DFT results

CdPtH6 [R-3m] / PET-MAD-S 1.6+D3(BJ) (machine-learned potential) (remark: without LO-TO splitting) / top zone-centre optical mode: 2145 cm^-1
trigonal SiC [P3m1, No. 156] / DFT (LDA) / N(E) within ~0.4 eV of E_F: 0.219 states/eV per atom
rhombohedral SnCd3Zn3Se7 [R3m, No. 160] / DFT-PBEsol / volume: 26.4 Å³/atom
rhombohedral Al5P3Sb2 [R3m, No. 160] / PET-OMat-S (machine-learned potential) / lowest zone-centre optic mode frequency (negative when imaginary): 40.38 cm^-1
hexagonal HgZnS2 [P63mc, No. 186], P3m1 chemical order, 50% hetero-pairs / Stillinger-Weber (force field) / energy measured from that of the P3m1 ordering with an unlike-pair fraction of 25%: -0.524 meV per atom
orthorhombic W2Co [Fmmm, No. 69] / LDA (VWN) / N(E) within ~0.2 eV of E_F: 0.548 states/eV per atom / Fermi velocity averaged over the Fermi surface: 4.848 10⁵ m/s
FeB-type LaSi [Pnma], at 2 GPa / DFT-PBEsol / N(E) within ~0.2 eV of E_F: 0.881 states/eV per atom / melting point: 1735 K; vs lab value: LaSi (Pnma) at ambient pressure: melting point 1893 K (polycrystal, differential thermal analysis)
tetragonal NiAg2 [I4/mmm, No. 139] / revPBE (remark: doubtful) / N(E) within ~0.2 eV of E_F: 0.759 states/eV per atom
tetragonal Al2AsSb [P-4m2, No. 115] / PET-MAD-S 1.6+D3(BJ) (machine-learned potential) / formation energy: -0.38 eV/atom
rhombohedral Sb2RuFeO6 [R3, No. 146] / hybrid DFT (HSE06) (remark: doubtful) / net magnetization: 0.40 μB per atom
Pb3SnTi2O9 [P4mm] / hybrid DFT (HSE06) / calculated bandgap: 2.94 eV
cubic AlN [F-43m, No. 216] / hybrid DFT (HSE06) / calculated bandgap: 4.57 eV; vs lab value: band gap 5.34 eV (zinc blende, indirect)
orthorhombic AlGaAsP [Pmm2, No. 25] / r2SCAN+rVV10 / volume: 21.4 Å³/atom
monoclinic LuGaAl2O6 [Cm, No. 8] / DFT-PBEsol / density ρ: 6.049 g/cc / mean NN distance: 1.849 Å / unit cell dimension a: 13.37 Å / b-axis length: 2.997 Å / c-axis lattice parameter: 5.670 Å / lattice parameter β (conventional cell): 107.5 degrees
Cd2BiVO6 [Cmc21] / DFT (r2SCAN) / calculated E_CBM − E_VBM over the mesh k-points only (may exceed the true E_g, taken as 0 if below 0.1 eV): 2.55 eV
orthorhombic TaRe2Mo2P5 [Amm2, No. 38], 2.5 GPa / DFT-PBE / volume: 14.5 Å³/atom
tetragonal CaPbHf2O6 [P4/mmm, No. 123] / DFT-PBE / formation energy: -2.92 eV/atom
orthorhombic BiP3Se2Te4 [Imm2, No. 44] / DFT-PBEsol / N(E) within ~0.2 eV of E_F: 0.506 states/eV per atom
rhombohedral In5NSb4 [R3m, No. 160] / DFT (LDA) / N(E) within ~0.2 eV of E_F: 0.185 states/eV per atom
Cs4SnO4 [P-1], on the lattice of Rb4SnO4 / HSE06@PBE / calculated bandgap: 4.32 eV
rhombohedral CaAl2SnO6 [R-3, No. 148], 3 GPa / PBEsol+D3(BJ) / volume: 12.1 Å³/atom
monoclinic Sb4S3Se3 [Pm, No. 6], (001) biaxial strain, ε_∥ = +2.4%, ε_⊥ = 0 / PBE+D3(BJ) / directional harmonic mean hole mass ⟨1/m_h*⟩⁻¹: 0.632 m_e / E(ε) − E(0): 8.453 meV per atom / mean in-plane stress σ_∥ (positive = tensile): 2.155 GPa
HfTiO4 [Pc] / rev-vdW-DF2 / calculated bandgap: 3.18 eV; vs lab value: HfTiO4 (orthorhombic, Pbcn): optical gap 3.42 eV (nanostructure, nanocrystalline sputtered film, allowed indirect transition, optical transmission)
trigonal InAl5N3As3 [P3m1, No. 156] / PET-OMAD-S (machine-learned potential) / volume: 16.3 Å³/atom
scotlandite (PbSO3), ε_[001] = +2%, uniaxial / DFT-PBEsol / unit cell dimension a: 4.469 Å / b-axis length: 5.303 Å / c-axis lattice parameter: 6.429 Å / density ρ: 6.533 g/cc / mean NN distance: 1.748 Å / smallest first-neighbour distance of sulfur: 1.539 Å; vs lab value: PbSO3 (P21/m): a = 4.542, b = 5.333, c = 6.413 Å (single crystal, X-ray diffraction, on the paper's own axes); unstrained PbSO3 (scotlandite, P21/m): density 6.37 g/cm³
orthorhombic ZrMo2NbN4 [Cmmm, No. 65] / DFT-PBE / calculated bandgap: 0.00 eV
monoclinic Zn4SiS6 [Cc, No. 9], using the Cd4SiS6 cell parameters / DFT-PBEsol / mean NN distance: 2.295 Å / mean bond length between the Zn site and its 4 nearest neighbours: 2.463 Å
wurtzite ZnO, ε_[1-100] = +1%, uniaxial / Tersoff (force field) (remark: without LO-TO splitting) / top zone-centre optical mode: 676 cm^-1; vs lab value: unstrained ZnO (P63mc): highest zone-centre phonon 551.7 cm⁻¹ (single crystal, 10 K, inelastic neutron scattering)
IrO2, free-standing 2D crystal / DFT (r2SCAN) / unit cell dimension a: 3.128 Å / mean NN distance: 2.020 Å / vertical distance between the top and bottom atoms: 1.809 Å / smallest first-neighbour distance of oxygen: 2.020 Å / d_max from O to its first coordination shell: 2.020 Å
trigonal HfReS3Se [P3m1, No. 156] / DFT (LDA) / N(E) within ~0.2 eV of E_F: 0.468 states/eV per atom
tetragonal Hf2PtNiGe2 [P-4m2, No. 115] / DFT (r2SCAN) (remark: without LO-TO splitting) / top zone-centre optical mode: 241 cm^-1
hexagonal MoWTe4 [P-6m2, No. 187], 3 GPa / PBE+D3(BJ) / unit cell dimension a: 3.442 Å / c-axis lattice parameter: 13.33 Å / density ρ: 9.594 g/cc / mean NN distance: 2.699 Å / mean bond length between the W site and its 6 nearest neighbours: 2.704 Å